Computed values

rigid-ion Morse (force field) predicts that rhombohedral MgZnSn2O6 in R3 (remark: without LO-TO splitting) has a highest optical phonon frequency at Γ of 753 1/cm.
PET-OMat-S (machine-learned potential) predicts that tetragonal LiPSe2 in P4/mmm (remark: without LO-TO splitting) has a highest optical phonon frequency at Γ of 344 1/cm.
r2SCAN gives cubic TaSi in Fm-3m (remark: without LO-TO splitting) a highest optical phonon frequency at Γ of 363 1/cm.
PBE gives B20 CoSi in P213 (+1.5% shear strain between [001] and [110]) (remark: without LO-TO splitting) a highest optical phonon frequency at Γ of 427 1/cm. In the lab, unstrained CoSi (P213) shows a highest zone-centre phonon of 420 cm⁻¹ (single crystal, infrared reflectivity).
SevenNet-0 (machine-learned potential) predicts that Pb2HfSnO6 in P4/mmm (remark: without LO-TO splitting) has a highest optical phonon frequency at Γ of 724 1/cm.
WC gives cubic Cs2LiSbI6 in Fm-3m (at p = 6 GPa) (remark: without LO-TO splitting) a highest optical phonon frequency at Γ of 372 1/cm.
MACE-MPA-0 (machine-learned potential) predicts that AlB2-type scandium diboride in P6/mmm (-1.5% [1-100] uniaxial strain) (remark: without LO-TO splitting) has a highest optical phonon frequency at Γ of 767 1/cm.
r2SCAN predicts that Nb4GeC3 in P-43m (remark: without LO-TO splitting) has a highest optical phonon frequency at Γ of 621 1/cm.
LDA predicts that tetragonal InBP2 in P-4m2 (remark: without LO-TO splitting) has a highest optical phonon frequency at Γ of 651 1/cm.
PET-OMAD-S (machine-learned potential) gives ScAlN2 in P-3m1 (remark: without LO-TO splitting) a highest optical phonon frequency at Γ of 738 1/cm.
PBE gives rhombohedral CsRbClI in R3m (using the CsKClI cell parameters) (remark: without LO-TO splitting) a highest optical phonon frequency at Γ of 112 1/cm.
r2SCAN predicts that tetragonal cesium superoxide (+2% biaxial (001) strain at constant perpendicular cell length) (remark: without LO-TO splitting) has a highest optical phonon frequency at Γ of 1207 1/cm. Experimentally, unstrained CsO2 (I4/mmm) has a highest zone-centre phonon of 1137 cm⁻¹ (300 K, Raman).